First-principles data

crystal & symmetry & method & result & expt. \\
\hline
tetragonal K1 Na1 O1 & No. 129 & r2SCAN & net magnetization 0.00 Bohr magnetons per atom & - \\
monoclinic Co2 Fe8 Si1 & No. 12 & r2SCAN & net magnetization 2.24 Bohr magnetons per atom & - \\
γ-iron disilicide & - & r2SCAN & volume 12.9 Å^3/atom & FeSi2 (P4/mmm): volume = 12.88 Å³/atom (diffraction) \\
tetragonal P1 W3 & No. 121 & r2SCAN & shear modulus μ 115 GPa; tensile modulus 308 GPa & - \\